Computed values

GLLB-SC gives Ta2Sr2O7 (Cmcm) (shear strain of +2.25% between the [100] and [001] directions) a calculated minimum direct band gap of 5.197 eV. Experimentally, unstrained Ta2Sr2O7 (Cmcm) has a band gap of 4.6 eV.
DFT (r2SCAN) predicts that Ta2Nb2Pt (Cm) (+3.6% uniaxial strain along [010]) has a unit-cell parameter a of 9.978 angstrom, a length of lattice vector b of 3.523 angstrom, a c of 7.056 angstrom, a mass density of 14.05 g/cm3, an avg. NN distance r_NN of 2.822 angstrom and a minimum first-shell coordination distance d_min of Pt of 2.847 angstrom.
DFT-PBEsol gives BiNiRbF6 (P3) (remark: without LO-TO splitting) an ω_max(Γ) of 428 cm⁻¹.
SevenNet-0 (machine-learned potential) gives Co8RhNi (P4/m) a volume per atom of 11.2 Å³/atom.